DFT results

InNbS3 in P2_1/m, no. 11 | r2SCAN+D3(BJ) | atomic volume: 19.6 Å³/atom
LaAgAuGa2 in P4/nmm, on the lattice of LaRhAuGa2 | r2SCAN+rVV10 | computed band gap: 0.00 eV
Ti12CO3N2 in Cmm2, no. 35 | HSE | atomic volume: 12.2 Å³/atom
Ti2MnPt2CuIn2 in P-4m2, no. 115 | HSE | magnetic moment per atom: 0.46 μB per atom
MoMg6 in Fm-3m, no. 225 | PET-OMat-S (machine-learned potential) | modulus of rigidity (Hill average): 31.60 GPa | E_Hill: 76.96 GPa | C11: 71.29 GPa | C12: 32.51 GPa | C44: 43.84 GPa | Poisson's ratio from the Hill-averaged bulk and shear moduli: 0.218
Sr2HfPtO6 in C2/m | SOGGA (remark: doubtful) | electron effective mass: 0.48 mₑ
Sn2TiS4Se2 in P3m1 | AK13 | hole effective mass (harmonic mean over directions): 0.647 mₑ
layered perovskite Ca3Ti2O7 | r²SCAN | computed band gap: 2.87 eV [measured: band gap 3.94 eV (single crystal, 300 K, optical absorption)]
Hg4Zn3Te7 in R3m, no. 160, ordered R3m structure with 43% unlike-atom pairs | HSE | computed band gap: 0.60 eV
Ba2STe in P4/nmm | GGA-PBEsol | atomic volume: 40.7 Å³/atom
niobium arsenide in I4_1md, no. 109, [100]–[001] shear strain: +2.25% | GGA-PBEsol | total energy per atom referenced to zero strain: 1.986 meV/atom | stress in shear: 1.848 GPa
Gd2MoO2 in I4/mmm, no. 139 | GGA-PBEsol | near-Fermi-level density of states (DOS, window half-width ≈ 0.2 eV): 0.723 states/eV per atom | spin polarisation near the Fermi level: -77.59 % | largest on-site spin moment: 6.804 μB
Sr6SiGeO2 in P4/mmm | SevenNet-l3i5 (machine-learned potential) | atomic volume: 26.2 Å³/atom
MnFePdNi5 in Amm2, no. 38 | v2-sregTM | magnetic moment per atom: 1.29 μB per atom
IrRu8 in I4/mmm, no. 139 | r²SCAN | incompressibility: 339 GPa
TiFe2In in P4/mmm, no. 123 | GGA-PBEsol | magnetic moment per atom: 0.26 μB per atom
AuIn2SnBi in P3m1, no. 156, -1.5% isotropic strain within the (0001) plane | PET-OMat-S (machine-learned potential) | total energy per atom referenced to zero strain: 1.902 meV/atom | ⟨σ∥⟩ (tension positive): -0.713 GPa
SrCu6F8 in R-3, no. 148 | LAK | computed band gap: 0.59 eV
MgBePb2P4 in I-4, no. 82 | GGA-PBEsol | modulus of rigidity (Hill average): 29.98 GPa | E_Hill: 77.30 GPa | C11: 82.97 GPa | C12: 49.25 GPa | C13: 47.49 GPa
Hf3Ni3Ge2Si in P-62m, no. 189, +1.2% isotropic strain within the (10-10) plane | r²SCAN | atomic volume: 15.0 Å³/atom
C6H4FNO2 in P1, no. 1, at 2 GPa | HSE06+BSE | binding energy Eb of the lowest-energy direct exciton: 2.396 eV | spectral position of the lowest-energy bright exciton: 2.951 eV
Mg3Pd4Ga2 in P-3m1 | HSE12 | atomic volume: 15.5 Å³/atom
In2Ga2BAs5 in Imm2, Imm2 order with 60% unlike pairs | HSE | configurational energy (I-4m2 ordering taken as zero): -3.454 meV/atom
C8H12Cl4N4O2V2 in P-1, no. 2, at 1 GPa | HSE06+D3 | largest on-site spin moment: 1.044 μB